Simulation summary

When Zr6AlSb in P-6m2 (P = 7.5 GPa) is calculated with PBE, the near-Fermi-level density of states (DOS, window half-width ≈ 0.2 eV) is 0.797 states/eV per atom.

We ran PBEsol on AuLiGa in F-43m and found that its ρ_calc is 8.375 g/cc, its mean nearest-neighbour (NN) spacing is 2.602 Å, its length of lattice vector a is 6.009 Å and its average Li-site bond length (4 nearest neighbors) is 2.602 Å.

When NbMnSi in P-62m is calculated with LAK (remark: doubtful: it includes the strain energy of another functional's geometry), the formation energy is -0.38 eV atom⁻¹.

When ScTaB2 in Pmn21 (+1.5% biaxial strain parallel to (010), zero out-of-plane strain) is calculated with LDA, the near-Fermi-level density of states (DOS, window half-width ≈ 0.2 eV) is 0.534 states/eV per atom.

When In2O3 in P3121 (+1% biaxial strain in the (11-20) plane, other dimensions held) is calculated with PBE0@PBE, the calculated min. direct gap is 1.912 eV. Experiment gives unstrained In2O3 (cubic bixbyite, Ia-3) a band gap of 2.9 eV.

We ran PBE on Nb2O5 (niobium pentoxide) in Pmmn (+2.25% equibiaxial strain in (010)) and found that its calculated band gap is 2.40 eV. In experiments on unstrained Nb2O5 (phase not stated), the band gap is 3.49 eV.

We ran r²SCAN on Nb3W3Co6Ni in Cm (remark: doubtful: it includes the strain energy of another functional's geometry) and found that its formation energy is -0.01 eV atom⁻¹.

When TiPI in P3m1 (P = 1 GPa) is calculated with HSE06, the calculated band gap is 1.38 eV.